{"formula": "monoclinic Ir₃Pd₅", "sg": "C2/c, monoclinic", "xc": "PET-MAD-S 1.6 (machine-learned potential)", "VRH shear modulus G [GPa]": 73.84, "E_VRH [GPa]": 198.8, "ΔE relative to P4/mmm [meV per atom]": -13.72, "ν_H": 0.346, "polycrystalline longitudinal sound velocity [km s⁻¹]": 4.462, "polycrystalline shear wave velocity [km s⁻¹]": 2.164}
{"formula": "α-La₂WO₆", "case": "-1.5% isotropic strain within the (001) plane", "xc": "PBEsol", "lowest zone-centre optic mode frequency (negative when imaginary) [cm-1]": 39.98, "average high-frequency dielectric constant": 4.743, "isotropically averaged refractive index n(λ → ∞)": 2.178}
{"formula": "Ti2BN", "sg": "Cmcm", "case": "+1.5% uniaxial strain along [010]", "xc": "r2SCAN-L", "electronic density of states near the Fermi level (within about 0.2 eV) [states/eV per atom]": 0.385}
{"formula": "delafossite CuGaO₂", "sg": "R-3m, rhombohedral", "case": "+2.25% shear, axes [1-100] and [0001]", "xc": "HSE06", "electron band mass [mₑ]": 0.46}
{"formula": "Sb2O3", "sg": "P21/m", "case": "at 8 GPa", "xc": "rev-vdW-DF2", "theoretical E_g [eV]": 2.16, "expt.": "Sb2O3 (Fd-3m) at ambient pressure: optical gap = 4.0 eV (roughly, for indirect transitions, at an unstated temperature, by optical measurements)"}
{"formula": "tetragonal CaIn₂Se₄", "sg": "P-42m, tetragonal", "xc": "PBEsol", "remark": "doubtful", "directionally averaged hole effective mass (harmonic mean) [mₑ]": 1.461}
{"formula": "tetragonal Mn₅Fe₄Rh", "sg": "P4/mmm, tetragonal", "xc": "WC", "magnetization M [Bohr magnetons per atom]": 1.60}
{"formula": "O", "sg": "Cmme", "xc": "HSE06+D3", "theoretical E_g [eV]": 2.06}